{"formula": "Hf2 Se6 Ta1", "case": "two-dimensional structure", "xc": "LDA", "work function [eV]": 5.19}
{"formula": "ordered Mg0.5Hg0.5Te", "sg": "R-3m", "xc": "PBEsol", "atomic volume [Å^3/atom]": 26.8}
{"formula": "ordered Sb2Se0.5Te2.5", "sg": "R-3m", "xc": "PET-OMat-S+D3(BJ) (machine-learned potential)", "VRH shear modulus G [GPa]": 19.41, "E_VRH [GPa]": 49.29, "polycrystalline Poisson's ratio ν (Hill average)": 0.270}
{"formula": "Ca1 O4 S1", "sg": "F-43m", "case": "+2% uniaxial deformation along [111]", "xc": "PBE", "remark": "without LO-TO splitting", "highest optical phonon frequency at Γ [1/cm]": 1056, "experiment": "unstrained Ca1 O4 S1 (Cmcm): highest zone-centre phonon = 1160 cm⁻¹ (Raman)"}